Calculated properties

Vashishta (force field) gives 3C-SiC [F-43m, #216] (uniaxial strain ∥ [110]: -1.5%) (remark: without LO-TO splitting) a top optical phonon of 917 cm⁻¹. In experiments on unstrained SiC (3C (zinc blende), F-43m), the highest zone-centre phonon is 797.5 cm⁻¹ (292 K, FTIR reflectance).